{"formula": "Sn2PbSi", "sg": "R3m", "xc": "GGA-PBEsol", "energy of formation [eV per atom]": 0.22}
{"formula": "Al3P2As", "sg": "I-4m2", "xc": "MACE-MPA-0+D3(BJ) (machine-learned potential)", "energy of formation [eV per atom]": -0.53}
{"formula": "Au3Ag4In5", "sg": "Cm", "xc": "optB88-vdW", "energy of formation [eV per atom]": -0.04}
{"formula": "LiYZr2O6", "sg": "Amm2", "xc": "DFT-LDA", "remark": "doubtful: it includes the strain energy of another functional's geometry", "energy of formation [eV per atom]": -3.50}
{"formula": "cubic spinel Ge3N4", "xc": "r2SCAN meta-GGA", "remark": "doubtful: it includes the strain energy of another functional's geometry", "energy of formation [eV per atom]": -0.09, "experiment": "Ge3N4 (phase not stated): formation enthalpy = -15.1 kcal/mol (298 K)"}
{"formula": "Ru5Ir", "sg": "P-6m2", "xc": "GGA-PBE", "remark": "doubtful: it includes the strain energy of another functional's geometry", "energy of formation [eV per atom]": 0.00}
{"formula": "Ge3Si5C5Sn3", "sg": "R3m", "xc": "GGA-PBEsol", "remark": "doubtful: it includes the strain energy of another functional's geometry", "energy of formation [eV per atom]": 0.50}
{"formula": "ScTaZnAs", "sg": "Pmmn", "xc": "PET-OMAD-S (machine-learned potential)", "energy of formation [eV per atom]": -0.34}
{"formula": "Hg7S5Se2", "sg": "I-4m2", "xc": "SevenNet-l3i5+D3(BJ) (machine-learned potential)", "energy of formation [eV per atom]": -0.20}
{"formula": "Bi3Sb", "sg": "Pm", "xc": "PET-OMat-S (machine-learned potential)", "energy of formation [eV per atom]": 0.00}
{"formula": "ordered Sn0.5Ge0.5F4", "sg": "C2/m", "xc": "PET-MAD-S 1.6+D3(BJ) (machine-learned potential)", "energy of formation [eV per atom]": -2.59}
{"formula": "CoAg", "sg": "Cmmm", "xc": "LAK", "remark": "doubtful: it includes the strain energy of another functional's geometry", "energy of formation [eV per atom]": 0.52}
{"formula": "Cs4BiTaH12", "sg": "P-3m1", "xc": "PW91", "energy of formation [eV per atom]": 0.00}
{"formula": "K2LiInCl6", "sg": "P4/mmm", "xc": "PW91", "remark": "doubtful: it includes the strain energy of another functional's geometry", "energy of formation [eV per atom]": -1.59}
{"formula": "MgSn3O4", "sg": "P4mm", "xc": "MACE-MPA-0+D3(BJ) (machine-learned potential)", "energy of formation [eV per atom]": -1.72}
{"formula": "BeGeF4", "sg": "Pnma", "xc": "LAK", "remark": "doubtful: it includes the strain energy of another functional's geometry", "energy of formation [eV per atom]": -2.88}
{"formula": "Hf2TiS3Se3", "sg": "P3m1", "xc": "GGA-PBE", "remark": "doubtful: it includes the strain energy of another functional's geometry", "energy of formation [eV per atom]": -1.34}
{"formula": "VCoSi2", "sg": "P4/mmm", "xc": "GGA-PBE", "energy of formation [eV per atom]": -0.33}
{"formula": "hexagonal Ce3Al", "xc": "r2SCAN meta-GGA", "remark": "doubtful: it includes the strain energy of another functional's geometry", "energy of formation [eV per atom]": -0.21, "experiment": "formation enthalpy = -108 kJ/mol (powder, 300 K, direct isoperibol calorimetry)"}
{"formula": "Rb2KFe3O6", "sg": "P-1", "xc": "PBE+U", "energy of formation [eV per atom]": -1.65}
{"formula": "Ti2ZrMoC4", "sg": "P2/m", "xc": "LAK", "remark": "doubtful: it includes the strain energy of another functional's geometry", "energy of formation [eV per atom]": -0.68}
{"formula": "Al3As2Sb", "sg": "P3m1", "xc": "SevenNet-l3i5 (machine-learned potential)", "energy of formation [eV per atom]": -0.36}
{"formula": "CrSb", "sg": "P63/mmc", "case": "started as wurtzite", "xc": "MACE-MPA-0 (machine-learned potential)", "energy of formation [eV per atom]": 0.42}
{"formula": "AuGaSi", "sg": "F-43m", "xc": "PET-OMat-S (machine-learned potential)", "energy of formation [eV per atom]": 0.07}